DFT results

At the mBJ level, ZrGeO4 [Cmmm] (-2.25% uniaxial strain along [100]) shows a calculated direct gap Eg,dir of 2.994 eV. At the r2SCAN50 level, GeSiC2 [R3m, rhombohedral] (pressure: 10 GPa) shows a calculated direct gap Eg,dir of 5.420 eV. According to HSE12s+SOC, RbTlO [R3m, rhombohedral] has a calculated direct gap Eg,dir of 2.626 eV, an arithmetic mean of the Voigt and Reuss shear moduli of 11.42 GPa, an E_Hill of 30.24 GPa, a single-crystal elastic constant C11 of 47.46 GPa, a single-crystal elastic constant C12 of 28.54 GPa and a single-crystal elastic constant C13 of 12.05 GPa. At the LDA level, Li2GeF6 [P-31m, trigonal] shows a calculated direct gap Eg,dir of 6.285 eV. At the HSE06 level, BeCuGaSe3 [Cm, monoclinic] shows a calculated direct gap Eg,dir of 1.790 eV. At the M06-SX level, AgTlTe [P4/nmm] shows a calculated direct gap Eg,dir of 1.610 eV. According to BLYP, Ca4OS3 [Pmn21] has a calculated direct gap Eg,dir of 3.034 eV. According to LDA, CdZnSSe [R3m] (on the lattice of HgZnSSe) has a calculated direct gap Eg,dir of 0.828 eV. Measurements on Cd0.5Zn0.5S0.5Se0.5 (wurtzite, P63mc) find a band gap of 2.43 eV (film, 300 K, optical transmission). At the MN12-L level, MgLi2SiTe4 [I-42m, tetragonal] (under uniaxial strain of -2% in the [100] direction) shows a calculated direct gap Eg,dir of 1.803 eV. According to DD-RSH-CAM, Tl2BaCd2O4 [C2/m, monoclinic] has a calculated direct gap Eg,dir of 2.858 eV. According to HSE06, ferroelectric LiNbO3 [R3c] (+3.6% shear strain between [0001] and [1-100]) has a calculated direct gap Eg,dir of 4.980 eV. As measured, unstrained LiNbO3 (R3c) has a smallest direct gap of 4.3 eV (single crystal, 298 K, direct transition). According to HSE12s, RbTlCuAuI4 [C2, monoclinic] (under uniaxial strain of -0.5% in the [100] direction) (remark: doubtful: the k-points may have missed a band edge, or a crossing of bands) has a calculated direct gap Eg,dir of 3.845 eV.